Simulation summary

| formula | space group | theory | result | measured |
|---|---|---|---|---|
| ellisite (Tl3AsS3) | R3m | rev-vdW-DF2 | mean atomic volume 26.9 Å³/atom | volume 26.41 Å³/atom (diffraction) |
| La3SnSe3 | C2 | r²SCAN+rVV10 | signed distance to the hull of all other phases (positive above) 19 meV per atom | - |